Simulation summary

Sr2HfSnO6 [I4/m] was studied in vdW-DF (remark: doubtful), where its hole mass (harmonic mean over directions) equals 2.207 m_e.

In₂O₃ [Fdd2] was studied in HSEsol, where its computed smallest direct gap equals 1.876 eV. Experiment gives In2O3 (Ia-3) a band gap of 2.61 eV.

LiNCO [R3m] was studied in DFT (PBEsol), where its volume equals 10.7 Å³/atom.

Cd2HfO4 [Pbam] was studied in DFT (PBE) (remark: without LO-TO splitting), where its top optical phonon equals 632 cm-1.

Al₄TeSeS₂ [Fmm2] was studied in DFT (PBE) (remark: doubtful: it includes the strain energy of another functional's geometry), where its energy of formation equals -0.50 eV/atom.

Within rSCAN, Na₂PdC₂ [P3̄m1] (10 GPa) is found to have a volume of 14.9 Å³/atom.

Within DFT (PBE), GeScSbTe₄ [I4̄m2] is found to have an energy of formation of -0.39 eV/atom.

Within DFT-LDA, ScGa2PO7 [Cm] (+1.5% uniaxial strain along [010]) (remark: doubtful) is found to have a hole mass (harmonic mean over directions) of 3.889 m_e.

Within DFT (PBE), wurtzite InN (biaxially strained by +3% in the (0001) plane, cell otherwise fixed) is found to have an energy relative to the unstrained cell of 23.69 meV/atom and a mean in-plane stress, positive in tension of 7.589 GPa.

Within DFT (PBEsol), InBPSb [R3m] (1.5 GPa) is found to have a volume of 21.1 Å³/atom.

VReSe₄ [P6̄m2] was studied in rev-vdW-DF2, where its net moment equals 0.03 μB/atom.

A 2D sheet of VSe₂ was studied in DFT (PBE), where its density of states within about 0.2 eV of the Fermi level equals 0.477 states/eV per atom, its spin polarisation near the Fermi level equals -9.93 %, its mean in-plane Young's modulus of the sheet equals 65.80 N/m and its largest spin moment on one atom equals 0.726 μB.

Within MACE-MPA-0 (machine-learned potential), CaCeZr2O7 [Imma] (+3% biaxial strain in the (100) plane) is found to have an energy relative to the unstrained cell of 19.70 meV/atom and a mean in-plane stress, positive in tension of 7.309 GPa.

WPO₅ [Pnma] (biaxially strained by +1% in the (001) plane, cell otherwise fixed) was studied in PET-OMAD-S (machine-learned potential), where its energy relative to the unstrained cell equals 3.143 meV/atom and its mean in-plane stress, positive in tension equals 3.456 GPa.

PbFeO3 [Pm-3m] was studied in DFT (PBEsol), where its computed band gap equals 0.00 eV.

Within DFT (PBEsol), Ni₃S₄ [Fd3̄m] (-0.8% isotropic strain within the (001) plane) is found to have a volume of 14.3 Å³/atom. As measured, unstrained Ni3S4 (Fd-3m) has a volume of 15.10 Å³/atom (diffraction).

Within DFT-LDA, Ni₂Ge [P6₃/mmc] (in the Ni₂Si lattice) (remark: doubtful: the average over energy may be far from the value at the Fermi level itself, and can even change the other way) is found to have a density of states within about 0.2 eV of the Fermi level of 0.531 states/eV per atom.

Within DFT (PBE), Lu3Pt2CoBi3 [Imm2] is found to have a volume of 24.1 Å³/atom.

layered perovskite Sr₂MoO₄ [I4/mmm] (-2.4% uniaxial strain parallel to [100]) was studied in PET-OMat-S (machine-learned potential), where its volume equals 14.8 Å³/atom.

A sheet of ReSSe was studied in DFT (r2SCAN), where its density of states within about 0.2 eV of the Fermi level equals 0.673 states/eV per atom.

Within DFT (PBEsol), Ti8Si5Ge3 [P2/m] (+1.5% biaxial strain in the (001) plane) is found to have a volume of 14.9 Å³/atom.

Na₃NbSe₄ [I4̄3m] was studied in DFT (PBEsol), where its birefringence (extraordinary less ordinary index) equals 0.000.

Within hybrid DFT (HSE06), CdZn₂S₂Se [I4̄m2] (-1% uniaxial strain parallel to [100]) is found to have a computed band gap of 2.46 eV.

LiInC₁₂ [P6/mmm] was studied in PET-MAD-S 1.6 (machine-learned potential), where its volume equals 11.3 Å³/atom.

TaNb₄C₅ [P6̄m2] (in the TaNb₄N₅ lattice) was studied in DFT (PBE), where its mean distance to the nearest neighbour equals 2.234 Å and its mean distance from the C site to its 6 nearest neighbours equals 2.235 Å.

Within DFT (PBE), ZnTaO3 [Pm-3m] is found to have a Poisson's ratio (Hill average) of 0.354, a longitudinal speed of sound in a polycrystal of 6.109 km/s, a transverse speed of sound in a polycrystal of 2.904 km/s and an elastic Debye temperature of 416.6 K.

Within DFT-LDA, GaS [P6₃mc] is found to have a computed smallest direct gap of 1.414 eV. As measured, GaS (phase not stated) has a smallest direct gap of 3.05 eV (single crystal, 77 K).

Within WC, RuIr2Co [C2/m] (+1.6% biaxial strain in the (001) plane, other dimensions held) is found to have a density of states within about 0.2 eV of the Fermi level of 1.204 states/eV per atom, a mean Fermi velocity of 4.037 10⁵ m/s, a spin polarisation near the Fermi level of -9.95 % and a largest spin moment on one atom of 1.312 μB.

Within SevenNet-l3i5 (machine-learned potential), Y2CdSe4 [Fd-3m] (at 1.5 GPa) is found to have a volume of 28.7 Å³/atom.

CaCo₂CO [Fmmm] (2 GPa) was studied in DFT (PBE), where its longest distance from Ca to its first shell of neighbours equals 3.034 Å and its change in volume equals -3.461 %.

Within DFT (PBE), Co₃Cu₃Cd₂N₂ [P4̄m2] (+2.4% isotropic strain within the (001) plane) is found to have a net moment of 0.22 μB/atom.

Within DFT (PBEsol), anatase-type SnO₂ is found to have a lowest optical phonon at the zone centre (negative if imaginary) of 144.3 cm⁻¹, a mean electronic relative permittivity of 4.183 and a long-wavelength refractive index (mean over directions) of 2.045. Experiment gives SnO2 (rutile, P42/mnm) an electronic permittivity of 4 (directional average). Experiment gives SnO2 (tetragonal, P42/mnm) a refractive index of 1.997 (293 K).